tetragonal Mo2B [I4/mcm]
functional: rev-vdW-DF2
V/N: 12.1 A^3/atom
expt.: volume = 12.15 Å³/atom (diffraction)

CrPd9Au2 [I4/mmm]
functional: r2SCAN
V/N: 15.3 A^3/atom

CrCo4Al3 [P4/mmm]
functional: r2SCAN
V/N: 11.4 A^3/atom

Ta6PdSn [P3]
functional: r2SCAN
V/N: 17.9 A^3/atom

K2Ti4O9 [C2/m], at 8 GPa
functional: PBEsol
V/N: 12.0 A^3/atom

Ca2Ni3CuSnSi [P3m1]
functional: MACE-MPA-0 (machine-learned potential)
V/N: 19.0 A^3/atom

La4Zn2Mg [R-3m]
functional: r2SCAN
V/N: 29.6 A^3/atom

Mo7Cu [I4/mmm]
functional: r2SCAN
V/N: 15.3 A^3/atom

CaIn3 [Pm-3m]
functional: LDA
V/N: 23.6 A^3/atom

Ta8Ru3Zn [P4/mmm]
functional: r²SCAN+SOC
V/N: 16.5 A^3/atom

RhPdIn2 [Fm-3m]
functional: rVV10
V/N: 17.9 A^3/atom

VP [I41md]
functional: PBEsol
V/N: 12.9 A^3/atom
expt.: VP (P63/mmc): volume = 13.62 Å³/atom (diffraction)

SrMg2Te3 [P-3m1]
functional: PBEsol
V/N: 29.0 A^3/atom

Cu4GeTe5 [R-3m]
functional: r2SCAN
V/N: 21.4 A^3/atom

RbTmO2 [R-3m]
functional: MACE-MPA-0 (machine-learned potential)
V/N: 17.0 A^3/atom
expt.: volume = 16.57 Å³/atom (diffraction)

MgInF5 [Immm]
functional: HSE06
V/N: 13.8 A^3/atom

Pb2Zn3S5 [R3m], at 3 GPa
functional: r2SCAN
V/N: 23.4 A^3/atom

Y5Si3 [P63/mcm]
functional: PBEsol
V/N: 23.8 A^3/atom

ZrSeTe [C2/m]
functional: r²SCAN+rVV10
V/N: 28.7 A^3/atom

C16H22O8 [P-1], at a pressure of 2 GPa
functional: rVV10
V/N: 8.2 A^3/atom
expt.: C16H22O8 (P-1) at ambient pressure: volume = 9.77 Å³/atom (293 K, diffraction)

MgZnPt6 [Fm-3m]
functional: r²SCAN+SOC
V/N: 14.9 A^3/atom

palmierite-type Ba3Nb2O8, +0.5% (0001) biaxial strain
functional: PBEsol
V/N: 17.1 A^3/atom
expt.: unstrained Ba3Nb2O8 (R-3m): volume = 17.29 Å³/atom (diffraction)

Ba2AuAg3Ge4 [P-4m2]
functional: r2SCAN
V/N: 23.0 A^3/atom

In2Al2Se3Te [Pm]
functional: SevenNet-l3i5+D3(BJ) (machine-learned potential)
V/N: 28.4 A^3/atom

C17H22O5S [P1], at a pressure of 3 GPa
functional: PET-OMat-S+D3(BJ) (machine-learned potential)
V/N: 7.8 A^3/atom
expt.: C17H22O5S (P1) at ambient pressure: volume = 9.11 Å³/atom (100 K, diffraction)

enargite-type Cu3PSe4, [100] axis strained uniaxially by +2%
functional: r2SCAN
V/N: 20.6 A^3/atom
expt.: unstrained Cu3PSe4 (Pmn21): volume = 20.39 Å³/atom (diffraction)

Ta5VIrSb [Pmm2]
functional: HSE06
V/N: 17.1 A^3/atom

LaGe4C4 [P-6m2]
functional: N12
V/N: 19.4 A^3/atom

AgCd6Sn [P4/mmm]
functional: GAM
V/N: 23.4 A^3/atom

Ta3Co5 [Cmmm]
functional: EAM (force field)
remark: doubtful: it relaxed to a cell whose proportions differ from the given one's by over 8%
V/N: 13.1 A^3/atom

Y4PtAl3 [Pmm2], -1.5% (010) biaxial strain
functional: MACE-MPA-0 (machine-learned potential)
V/N: 23.8 A^3/atom

C5H3I2N [Fmm2]
functional: BEEF-vdW
V/N: 19.2 A^3/atom
expt.: volume = 16.30 Å³/atom (148 K, diffraction)